First-principles data

GeSi2N4 [Pm, #6], ε_biax = -1% in the (100) plane
functional: PBEsol
cell volume per atom: 11.0 Å^3/atom

cobalt nickel silicide (CoNi3Si8) [Pmmm, #47], 10 GPa
functional: LDA
cell volume per atom: 11.8 Å^3/atom

lead titanium sulfide (PbTiS3) [Pm-3m, #221]
functional: SCAN
cell volume per atom: 21.3 Å^3/atom

SiO2 (silicon(IV) oxide) [Fd-3m, #227]
functional: PET-OMAD-S+D3(BJ) (machine-learned potential)
cell volume per atom: 17.0 Å^3/atom
experiment: volume = 15.04 Å³/atom (diffraction)

KYHf2O6 [Amm2]
functional: LAK
cell volume per atom: 13.9 Å^3/atom

lead tin sulfide (Pb2SnS3) [P-3m1, #164]
functional: PBE
cell volume per atom: 26.3 Å^3/atom

HgZnSeTe [R3m]
functional: LDA
cell volume per atom: 27.9 Å^3/atom

GeBi2S2Te2 [Imm2]
functional: MACE-MPA-0 (machine-learned potential)
cell volume per atom: 30.5 Å^3/atom

ordered Ta0.5Nb0.5P [Imm2, #44]
functional: PBE
cell volume per atom: 15.9 Å^3/atom

ZrSi3CGe3 [R3m]
functional: GFN1-xTB (tight binding)
remark: doubtful: it relaxed to a cell whose proportions differ from the given one's by over 8%
cell volume per atom: 20.1 Å^3/atom

cesium scandium niobium oxide (CsScNb2O7) [P4/mmm, #123]
functional: MACE-MPA-0 (machine-learned potential)
cell volume per atom: 15.7 Å^3/atom

Y3AlN4 [Cmmm], Imma order
functional: PBEsol
cell volume per atom: 13.0 Å^3/atom

Ga6P5As [P3m1, #156], ε_biax = +1% in the (0001) plane
functional: revPBE
cell volume per atom: 22.5 Å^3/atom

rhombohedral barium titanium oxide, ε_biax = +1.5% in the (0001) plane
functional: WC
cell volume per atom: 13.1 Å^3/atom
experiment: unstrained BaTiO3 (R3m): volume = 12.83 Å³/atom (diffraction)

Ag4PdAuSn2 [Pm]
functional: PBEsol
cell volume per atom: 17.7 Å^3/atom

Ge4SSe7 [C2], +1% biaxial strain in the (010) plane
functional: PET-OMat-S+D3(BJ) (machine-learned potential)
remark: doubtful: it relaxed to a cell whose proportions differ from the given one's by over 8%
cell volume per atom: 26.0 Å^3/atom

titanium vanadium silicide (Ti3V2Si3) [P63/mcm, #193], ε_biax = -1% in the (10-10) plane
functional: PBEsol
cell volume per atom: 13.8 Å^3/atom

lithium cobalt oxide (LiCo3O6) [C2/m, #12], ε_biax = -1% in the (001) plane
functional: vdW-DF-C09
cell volume per atom: 9.5 Å^3/atom

zinc-blende GaN [F-43m]
functional: PBEsol
cell volume per atom: 11.4 Å^3/atom
experiment: GaN (P63mc): volume = 11.52 Å³/atom (diffraction)

AgGaSeTe [P3m1, #156]
functional: PBEsol
cell volume per atom: 22.0 Å^3/atom

intermetallic RuRh [P2/m, #10], ε_biax = +0.75% in the (010) plane
functional: PET-OMAD-S (machine-learned potential)
cell volume per atom: 13.5 Å^3/atom

B3As2Sb [Imm2], Imm2 order
functional: PBE
cell volume per atom: 15.4 Å^3/atom

yttrium scandium nitride (YSc2N3) [P2/m, #10]
functional: PBE
cell volume per atom: 12.6 Å^3/atom

tin silicide (SnSi11) [C222, #21], ε_biax = +0.8% in the (001) plane
functional: PBEsol
cell volume per atom: 16.3 Å^3/atom

GeSi3O8 [P312]
functional: r²SCAN
cell volume per atom: 16.2 Å^3/atom

yttrium nickel iodide (Y6NiI10) [P-1, #2]
functional: PET-OMat-S (machine-learned potential)
cell volume per atom: 38.5 Å^3/atom
experiment: volume = 36.06 Å³/atom (293 K, diffraction)

RbNaSe [F-43m]
functional: r²SCAN
cell volume per atom: 35.8 Å^3/atom

copper manganese oxide (CuMnO2) [C2/m, #12]
functional: PBEsol
remark: not the ground state
cell volume per atom: 11.3 Å^3/atom
experiment: volume = 11.38 Å³/atom (diffraction)

intermetallic ZrZn3 [Pm-3m, #221]
functional: PET-MAD-S 1.6 (machine-learned potential)
cell volume per atom: 16.4 Å^3/atom

ordered Al0.25Ga0.75P [P-43m, #215], ε_biax = +1.2% in the (001) plane
functional: PBE
cell volume per atom: 21.5 Å^3/atom

Mg2CdZn3O6 [R3]
functional: PET-OMat-S (machine-learned potential)
cell volume per atom: 13.0 Å^3/atom

In4PAs2Sb [Cm, #8]
functional: PBE
cell volume per atom: 30.4 Å^3/atom